DFT results

MACE-MPA-0 (machine-learned potential) predicts that YAl3PN3 (Cm) has a G_H of 61.02 GPa, an isotropic Young's modulus in the Voigt–Reuss–Hill (VRH) scheme of 158.9 GPa, a largest normal-mode wavenumber at the simulation cell's Brillouin-zone center of 635.2 cm⁻¹, an energy relative to the composition-weighted average of YAl3N4 and YAl3P4 in their Cm forms of -81.65 meV per atom, a Poisson's ratio (Voigt–Reuss–Hill average) of 0.302 and a polycrystalline longitudinal elastic wave velocity v_l of 7.760 km s⁻¹.
PBEsol gives Al8As7Sb (C2) a G_H of 37.84 GPa, an isotropic Young's modulus in the Voigt–Reuss–Hill (VRH) scheme of 96.06 GPa, a Poisson's ratio (Voigt–Reuss–Hill average) of 0.269 and a Vickers hardness H_V from an empirical formula of 5.714 GPa.
PET-OMAD-S (machine-learned potential) gives Mo2Ta2W (No. 69) a G_H of 72.44 GPa, an isotropic Young's modulus in the Voigt–Reuss–Hill (VRH) scheme of 196.6 GPa, a Poisson's ratio (Voigt–Reuss–Hill average) of 0.357, a polycrystalline longitudinal elastic wave velocity v_l of 4.648 km s⁻¹, a polycrystalline transverse sound velocity of 2.194 km s⁻¹ and a θ_D from the mean sound velocity of 290.0 K.
SevenNet-0 (machine-learned potential) predicts that CuSe2Zn (No. 160) has a G_H of 12.49 GPa, an isotropic Young's modulus in the Voigt–Reuss–Hill (VRH) scheme of 35.06 GPa, a C11 of 83.13 GPa, a C12 of 52.87 GPa, a C13 of 46.25 GPa and a C33 of 85.71 GPa.
GFN1-xTB (tight binding) gives Al2As4Ga3P (No. 8) a G_H of 31.08 GPa, an isotropic Young's modulus in the Voigt–Reuss–Hill (VRH) scheme of 79.97 GPa and a largest normal-mode wavenumber at the simulation cell's Brillouin-zone center of 388.2 cm⁻¹.
PET-OMat-S (machine-learned potential) gives TaTe4 (P4/mcc) a G_H of 10.76 GPa, an isotropic Young's modulus in the Voigt–Reuss–Hill (VRH) scheme of 28.88 GPa, a C11 of 38.67 GPa, a C12 of 33.31 GPa, a C13 of 6.77 GPa and a C33 of 111.7 GPa.
SevenNet-0 (machine-learned potential) gives BaCd11 (I41/amd) a G_H of 6.26 GPa, an isotropic Young's modulus in the Voigt–Reuss–Hill (VRH) scheme of 17.87 GPa, a C11 of 47.03 GPa, a C12 of 38.16 GPa, a C13 of 35.33 GPa and a C33 of 51.72 GPa.
Experiment gives MgN2Si (Pna21) a shear modulus of 113 GPa (powder) and a Young's modulus of 281 GPa (powder). PET-OMat-S+D3(BJ) (machine-learned potential) predicts that MgN2Si (No. 160) has a G_H of 86.52 GPa and an isotropic Young's modulus in the Voigt–Reuss–Hill (VRH) scheme of 219.6 GPa.
PET-MAD-S 1.6+D3(BJ) (machine-learned potential) gives Al2AsSb (No. 160) a G_H of 32.00 GPa, an isotropic Young's modulus in the Voigt–Reuss–Hill (VRH) scheme of 81.37 GPa, a C11 of 105.2 GPa, a C12 of 37.06 GPa, a C13 of 32.19 GPa and a C33 of 120.7 GPa.
PET-MAD-S 1.6 (machine-learned potential) predicts that AsLuPSc (No. 119) has a G_H of 66.91 GPa, an isotropic Young's modulus in the Voigt–Reuss–Hill (VRH) scheme of 161.3 GPa, a largest normal-mode wavenumber at the simulation cell's Brillouin-zone center of 308.2 cm⁻¹ and an energy relative to the composition-weighted average of LuScP2 and LuScAs2 in their P4/mmm forms of 2.830 meV per atom.
PET-MAD-S 1.6 (machine-learned potential) gives Al4N3P (P3m1) a G_H of 79.54 GPa, an isotropic Young's modulus in the Voigt–Reuss–Hill (VRH) scheme of 203.4 GPa, a C11 of 243.8 GPa, a C12 of 94.15 GPa, a C13 of 99.68 GPa and a C33 of 313.1 GPa.
PET-OMat-S (machine-learned potential) gives C3Mo2N3NbTa2W (No. 8) a G_H of 163.4 GPa, an isotropic Young's modulus in the Voigt–Reuss–Hill (VRH) scheme of 419.8 GPa, a largest normal-mode wavenumber at the simulation cell's Brillouin-zone center of 696.3 cm⁻¹, an energy relative to the composition-weighted average of Ta2WNb3C3N3 and Ta2WMo3C3N3 in their P31m forms of -4.968 meV per atom, a Poisson's ratio (Voigt–Reuss–Hill average) of 0.284 and a polycrystalline longitudinal elastic wave velocity v_l of 6.750 km s⁻¹.